crystal; space group; case; measured; functional; remark; result
GaAlN2; P3m1; -; Al0.5Ga0.5N (alloy, P63mc): electronic permittivity = 4.4 (film, in the basal plane, infrared ellipsometry); PBE; -; "lowest optical phonon at the zone centre (negative if imaginary) 182.8 cm⁻¹; mean electronic relative permittivity 5.158; long-wavelength refractive index (mean over directions) 2.271; birefringence (extraordinary less ordinary index) 0.038"
WHfO₄; P6̄m2, No. 187; -; -; PBE; doubtful: it includes the strain energy of another functional's geometry; formation energy -2.25 eV/atom
orthorhombic perovskite LaCrO₃; -; alternating spin-up and spin-down (110) planes; LaCrO3 (Pnma): band gap = 3.21 eV (powder); HSE06; -; calculated band gap 4.39 eV
BaTaS₃; P6₃/mmc, No. 194; -; -; PBEsol; -; "elastic constant C33 169.6 GPa; elastic constant C44 2.44 GPa; Poisson's ratio (Hill average) 0.381"
HfTi₃O₈; C2/m, No. 12; uniaxial strain ε = -0.75% along [001]; -; optB86b-vdW; -; calculated smallest direct gap 1.893 eV
ZrSi₃; I4/mmm, No. 139; -; -; PBE; -; "density 4.542 g/cm³; mean distance to the nearest neighbour 2.691 Å; lattice constant a 3.805 Å; lattice constant c 8.861 Å; mean distance from the Si site to its 12 nearest neighbours 2.844 Å"
LiMnC₂O₆; R32, No. 155; -; -; SCAN; -; "density of states within about 0.2 eV of the Fermi level 0.446 states/eV per atom; spin polarisation near the Fermi level 100 %; largest spin moment on one atom 4.001 μB"
InOBr; Pmmn; +1.5% uniaxial strain along [010]; InOBr (Pmmn): a = 3.611 Å (quoted from ICSD 24059, on the paper's own axes); PBE+D3(BJ); -; "lattice constant a 3.644 Å; lattice constant b 4.159 Å; lattice constant c 8.646 Å; density 5.342 g/cm³; mean distance to the nearest neighbour 2.347 Å; shortest distance from In to its first shell of neighbours 2.179 Å"
Cu2FeSiTe4; Fmm2; +1.6% biaxial strain in the (001) plane; -; SevenNet-0 (machine-learned potential); -; volume 27.0 Å³/atom
Al₂NP; R3m, No. 160; -; -; MACE-MPA-0+D3(BJ) (machine-learned potential); -; formation energy -0.81 eV/atom
Al₂PAs; R3m, No. 160; +3% (0001) biaxial strain; -; HSE06@PBE; -; calculated band gap 1.99 eV
MoAl₂; P4/mmm, No. 123; +1.5% (001) biaxial strain; -; PET-OMat-S (machine-learned potential); -; "energy relative to the unstrained cell 5.234 meV/atom; mean in-plane stress, positive in tension 2.853 GPa"
MnFeCoNi; P2/m, No. 10; -2.25% (001) biaxial strain; -; LDA; -; "density of states within about 0.2 eV of the Fermi level 1.459 states/eV per atom; mean Fermi velocity 2.270 10⁵ m/s; spin polarisation near the Fermi level 10.56 %; largest spin moment on one atom 2.134 μB"
PbSi₅Ge₆; P3m1, No. 156; +3% [0001] uniaxial strain, lateral dimensions fixed; -; r2SCAN; -; "density of states within about 0.4 eV of the Fermi level 0.129 states/eV per atom; energy relative to the unstrained cell 9.486 meV/atom; uniaxial stress, positive in tension 4.504 GPa"
TiTaNbMo₃; Cmm2, No. 35; [001], [010] shear strain component = +2.25%; -; PBEsol; -; density of states within about 0.2 eV of the Fermi level 0.962 states/eV per atom
NbAl; P4/mmm, No. 123; -; -; PBE; -; "density 5.910 g/cm³; mean distance to the nearest neighbour 2.832 Å; lattice constant a 2.832 Å; lattice constant c 4.200 Å; mean distance from the Nb site to its 12 nearest neighbours 2.879 Å"
SnSiC2; P3m1; -; -; PBE; -; volume 13.4 Å³/atom
Pb₃CdTe₄; I4/mmm, No. 139; -; -; r2SCAN; -; "density 7.771 g/cm³; mean distance to the nearest neighbour 3.150 Å; lattice constant a 6.450 Å; lattice constant c 25.57 Å"
anatase TiO₂; -; -0.5% (110) biaxial strain; unstrained TiO2 (anatase, I41/amd): hole mass = 0.8 m_e (298 K); PBEsol; doubtful; hole mass (harmonic mean over directions) 1.394 m_e
Na₃Sb; Pmm2, No. 25; uniaxial strain ε = +0.8% along [010]; unstrained Na3Sb (hexagonal, P63/mmc): density = 2.67 g/cm³ (calculated from crystal structure); r2SCAN; -; "lattice constant a 3.446 Å; lattice constant b 5.455 Å; lattice constant c 6.049 Å; density 2.785 g/cm³; mean distance to the nearest neighbour 3.263 Å; shortest distance from Na to its first shell of neighbours 3.222 Å"
Ga₂Al₅As₇; C2, No. 5; -3% (100) biaxial strain; -; PET-OMat-S+D3(BJ) (machine-learned potential); -; volume 22.0 Å³/atom
BiCuSeO; P4/nmm, No. 129; -3% (110) biaxial strain; -; vdW-DF; -; "energy relative to the unstrained cell 12.96 meV/atom; mean in-plane stress, positive in tension -3.738 GPa"
Pt₂SSe₃; Pm, No. 6; -; -; PBE+D3(BJ); -; density of states within about 0.4 eV of the Fermi level 0.218 states/eV per atom
Ti3CN2; P-3m1; +0.5% biaxial strain in the (11-20) plane; -; GFN1-xTB (tight binding); -; volume 9.5 Å³/atom
W₅Mo₂; I4/mmm, No. 139; -1.2% (001) biaxial strain; -; PBEsol; -; "density of states within about 0.2 eV of the Fermi level 0.503 states/eV per atom; energy relative to the unstrained cell 8.449 meV/atom; mean in-plane stress, positive in tension -7.217 GPa"
Ag3In4Sn; Pm; +1% uniaxial strain along [001]; -; MACE-MPA-0 (machine-learned potential); -; volume 23.7 Å³/atom
Sb2SeTe2; -; sheet; -; PBE; -; lowest optical phonon at the zone centre (negative if imaginary) 41.92 cm⁻¹
AlN; Fm3̄m, No. 225; external pressure of 3 GPa; -; PW91; -; hole mass (harmonic mean over directions) 0.578 m_e
SiSn; Cm, No. 8; -; -; PET-OMat-S (machine-learned potential); -; lowest optical phonon at the zone centre (negative if imaginary) 31.91 cm⁻¹
Pd3AuSn2; P-3m1; -2% uniaxial strain along [1-100]; -; PET-OMat-S (machine-learned potential); -; "energy relative to the unstrained cell 1.623 meV/atom; uniaxial stress, positive in tension -1.474 GPa"
ScIn₃O₆; R3, No. 146; +0.8% (0001) biaxial strain; -; PW91; -; calculated band gap 1.97 eV
YNbO₄; P2/c, No. 13; -; -; PBEsol; -; "transverse speed of sound in a polycrystal 3.514 km/s; elastic Debye temperature 510.9 K"